First-principles data

With hybrid DFT (HSE06), we obtain for TlCu3Se2 (space group C2/m) an enthalpy of formation of -0.32 eV atom⁻¹.
Calculations on HeV10Si4 (space group I422) (no spin) with DFT (r2SCAN) yield an enthalpy of formation of -0.08 eV atom⁻¹.
With r2SCAN+rVV10, we obtain for YAgTe2 (space group P-42_1m) an enthalpy of formation of -1.08 eV atom⁻¹.
Calculations on Nb2TeSe2O12 (space group C2) with HSE06+D3 yield an enthalpy of formation of -1.54 eV atom⁻¹.
Calculations on K2CaSb4O12 (space group R-3) with DFT (r2SCAN) yield an enthalpy of formation of -1.91 eV atom⁻¹.
With DFT (r2SCAN), we obtain for β-NiAl an enthalpy of formation of -0.68 eV atom⁻¹. Experiment gives it a formation enthalpy of -120 kJ/mol (give or take 0.041, by oxide melt solution calorimetry).
Calculations on CsBiCo2O6 (space group R-3) with DFT (r2SCAN) yield an enthalpy of formation of -1.32 eV atom⁻¹.
Calculations on CsSnCl3 (space group R3c) with r2SCAN+rVV10 yield an enthalpy of formation of -1.71 eV atom⁻¹.
With HSE06+D3, we obtain for ordered In0.5Al0.5I2 (space group I-42m) an enthalpy of formation of -0.64 eV atom⁻¹.
With DFT (r2SCAN), we obtain for Ti4Ga2C3 (space group R-3m) an enthalpy of formation of -0.82 eV atom⁻¹.
With DFT (r2SCAN), we obtain for NpPuAs2 (space group R-3m) an enthalpy of formation of -1.44 eV atom⁻¹.
With DFT (r2SCAN), we obtain for Ni4Si8H (space group Amm2) (NM calculation) an enthalpy of formation of -0.18 eV atom⁻¹.
With rev-vdW-DF2, we obtain for GeS (space group Pca21) an enthalpy of formation of -0.30 eV atom⁻¹. Experimentally, GeS (orthorhombic, Pnma) has a formation enthalpy of -69 kJ/mol.
With HSE06+D3, we obtain for PbFCl-type BiOBr an enthalpy of formation of -1.17 eV atom⁻¹. As measured, it has a formation enthalpy of -297 kJ/mol, or -1.03 eV/atom.
Calculations on K2NaTlV2O6F2 (space group P-3m1) with BEEF-vdW yield an enthalpy of formation of -2.39 eV atom⁻¹.
Calculations on RbGaO (space group I-4m2) with DFT (r2SCAN) yield an enthalpy of formation of -1.14 eV atom⁻¹.
With r2SCAN+rVV10, we obtain for ordered Mg0.25Cd0.75Cl2 (space group R-3m) an enthalpy of formation of -1.62 eV atom⁻¹.
Calculations on GdNiBC (space group P4/nmm) with DFT (r2SCAN) yield an enthalpy of formation of -0.54 eV atom⁻¹.
Calculations on MgIr5In2B2 (space group P4/mbm) with DFT (r2SCAN) yield an enthalpy of formation of -0.25 eV atom⁻¹.
Calculations on YbZn26OS26 (space group P1) with DFT (r2SCAN) yield an enthalpy of formation of -1.04 eV atom⁻¹.
With DFT (r2SCAN), we obtain for EuGeF (space group R-3m) an enthalpy of formation of -2.32 eV atom⁻¹.
Calculations on ThGeI6 (space group P-31c) with r2SCAN+rVV10 yield an enthalpy of formation of -0.98 eV atom⁻¹.
With HSE06+D3, we obtain for Be2Al3As3I4 (space group C222_1) an enthalpy of formation of -0.56 eV atom⁻¹.
Calculations on RaZnOS (space group Cmcm) with DFT (r2SCAN) yield an enthalpy of formation of -1.97 eV atom⁻¹.
Calculations on K2Li6Pd (space group R-3m) with r2SCAN+rVV10 yield an enthalpy of formation of -0.04 eV atom⁻¹.
Calculations on Cs2RbYF6 (space group Fm-3m) with DFT (r2SCAN) yield an enthalpy of formation of -3.57 eV atom⁻¹.
With DFT (r2SCAN), we obtain for NbIr3 (space group Pm-3m) an enthalpy of formation of -0.68 eV atom⁻¹.
Calculations on BeZnAl6As8 (space group P3m1) with DFT (r2SCAN) yield an enthalpy of formation of -0.43 eV atom⁻¹.
With DFT (r2SCAN), we obtain for Nd2O2Te (space group I4/mmm) an enthalpy of formation of -3.19 eV atom⁻¹.
With DFT (r2SCAN), we obtain for LaIr2SiAs (space group P4/nmm) an enthalpy of formation of -0.98 eV atom⁻¹.
With DFT (r2SCAN), we obtain for Mg5Cu3Sb5 (space group Imm2) an enthalpy of formation of -0.34 eV atom⁻¹.
With DFT (r2SCAN), we obtain for ordered Ba0.75Ca0.25Nd2PdO5 (space group Pnc2) an enthalpy of formation of -2.85 eV atom⁻¹.